Computed values

We ran DFT (PBEsol) on the Ag2CuSn(100) surface (Pmn21, orthorhombic) (film thickness 4.6 Å) and found that its DOS within ~0.2 eV of EF is 0.501 states/eV per atom. When kotulskite (PdTe) (P63/mmc) is calculated with DFT (PBEsol), the DOS within ~0.4 eV of EF is 0.513 states/eV per atom. We ran PBE+D3(BJ) on an arsenic dopant on a selenium site (AsSe) (next to 3 Nb) in NbWSe2Te2 (P3m1, trigonal) (1 out of 8) and found that its substitution energy is 1.4 eV. When GeSiC (C2/m) is calculated with DFT (PBEsol), the DOS within ~0.4 eV of EF is 0.091 states/eV per atom. As measured, HoN (Fm-3m) has a = 4.865 Å (powder) and a density of 10.26 g/cm³ (NaCl type). We ran DFT (PBEsol) on HoN (Fm-3m) (remark: not the ground state) and found that its a is 4.808 angstrom, its density ρ is 10.70 g/cm3, its mean nearest-neighbor separation is 2.404 angstrom and its mean nearest-neighbour (NN) distance of holmium for a coordination number of 6 is 2.404 angstrom. When TaW2 (P-3m1, trigonal) is calculated with r2SCAN meta-GGA, the calculated VBM–CBM gap is 0.0 eV. In the lab, the (110) surface of ZnSe (F-43m) shows an ionisation energy of 6.82 eV ((110) face). When the (110) surface of zinc-blende ZnSe (F-43m) (12.0 Å film) is calculated with DFT (PBEsol), the IP is 5.6 eV. We ran DFT (PBE) on the (100) surface of CeFeSi (P4/nmm) (6.1 Å film) and found that its workfunction is 3.2 eV. We ran DFT-LDA on the titanium monosilicide(010) surface (Cmmm, orthorhombic) (film thickness 12.3 Å) and found that its DOS within ~0.2 eV of EF is 0.661 states/eV per atom. When the (100) surface of AgCuO (P4322) (4.4 Å film) is calculated with HSEsol, the calculated lowest direct band-gap energy E_dir is 1.368 eV. When a slab model of the (110) surface of Sc2PtZn (thickness ≈ 9 Å) is calculated with PW91, the workfunction is 3.7 eV. When the GeSi2N4(010) surface (P21/m, monoclinic) (film thickness 4.5 Å) is calculated with DFT (PBE), the mean nearest-neighbor separation is 1.706 angstrom, the extent of the slab's atomic coordinates along the surface normal is 3.665 angstrom and the separation of the closest pair of atoms is 1.620 angstrom. We ran DFT (PBEsol) on a neutral nitrogen monovacancy (VN) (site 2 of 2) in δ-molybdenum mononitride (P63mc, hexagonal) (32-atom supercell) and found that its DOS within ~0.4 eV of EF is 0.430 states/eV per atom. When N substituting for O in WO3 (Pm-3m) (1 in 24) is calculated with PBE0, the M_tot per cell is 1 Bohr magnetons and the maximum site-projected spin moment is 0.601 Bohr magnetons. In the lab, KCdCl3 (Pnma) shows a formation enthalpy of -844.7 kJ/mol (298 K, quoted from Glushko's handbook). We ran DFT (PBE) on potassium cadmium trichloride (Pnma, orthorhombic) and found that its formation energy is -1.5 eV per atom. We ran r2SCAN+D3(BJ) on Hf4TiSe10 (C2/m, monoclinic) and found that its formation energy is -1.5 eV per atom. In the lab, bulk GaP (F-43m) shows a smallest direct gap of 2.74 eV. We ran DFT-LDA on the 3C-gallium phosphide(110) surface (film thickness 3.8 Å) and found that its calculated lowest direct band-gap energy E_dir is 1.994 eV. We ran optB88-vdW on a sheet of 1T-TiSe2 (P-3m1) (1 layer) and found that its formation energy is -1.1 eV per atom. When a zirconium dopant on a titanium site (ZrTi) in TiWCo6 (P4/mmm, tetragonal) (1 out of 4) is calculated with r2SCAN meta-GGA, the DOS within ~0.4 eV of EF is 0.840 states/eV per atom. We ran vdW-DF-C09 on the Hf3TiC2N2(110) surface (P4mm, tetragonal) (film thickness 9.1 Å) and found that its calculated VBM–CBM gap is 0.0 eV. When Ba2RuSnO6 (P4/mmm) is calculated with DFT (PBEsol) (remark: doubtful), the maximum site-projected spin moment is 0.177 Bohr magnetons. We ran DFT (PBE) on N substituting for O (site 4 of 8) in MgCdZn2O4 (P3m1) (12.5% N) and found that its calculated electronic gap between occupied and empty levels is 0.000 eV. We ran rev-vdW-DF2 on ZrHfBr5Cl (Cm, monoclinic) and found that its volume is 29 Å³ per atom. When Hf2SSe2Te (Pm, monoclinic) is calculated with DFT-LDA, the DOS within ~0.4 eV of EF is 0.132 states/eV per atom. When a neutral cobalt antisite on the iron site (CoFe) in CoFe (P21/m, monoclinic) (supercell of 32 atoms, under iron-rich conditions) is calculated with r2SCAN meta-GGA, the formation energy E_f is 0.3 eV. We ran DFT (PBE) on Sc substituting for Hf (site 2 of 3) in Hf6ZrC7 (R-3m) (5.56% Sc) and found that its DOS within ~0.4 eV of EF is 0.161 states/eV per atom. When Ir substituting for Ru (next to 1 Ge, 6 Ru and 6 Si) in Ru4GeSi3 (R3) (1 in 16) is calculated with DFT (PBE), the a is 6.726 angstrom, the unit-cell parameter c is 8.355 angstrom, the average distance from the dopant site to its 13 nearest neighbors is 2.743 angstrom and the ΔV_atom/V_atom is 0.269 %. We ran r2SCAN meta-GGA on the IrPdSi2(100) surface (Pmn21, orthorhombic) (film thickness 5.3 Å) and found that its calculated VBM–CBM gap is 0.0 eV. When the silver pertechnetate(001) surface (I41/a, tetragonal) (film thickness 11.1 Å) is calculated with DFT (PBE) (remark: doubtful: it includes the strain energy of another functional's geometry), the surface energy γ is 0.0 J/m2. We ran DFT-LDA on the cesium hexachlorogermanate(111) surface (Fm-3m, cubic) (film thickness 17.1 Å) and found that its EA is 4.7 eV. We ran r2SCAN meta-GGA on an aluminum dopant on a silicon site (AlSi) (next to 4 Si) in Sn2GeSi5 (R3m, rhombohedral) (1 out of 20) and found that its DOS within ~0.4 eV of EF is 0.131 states/eV per atom. When a chlorine dopant on a selenium site (ClSe) (next to 2 Hg and 2 Zn) in MgZn2HgSe4 (Pmm2, orthorhombic) (1 out of 16) is calculated with DFT-LDA (remark: doubtful: it includes the strain energy of another functional's geometry), the substitution energy is 0.3 eV.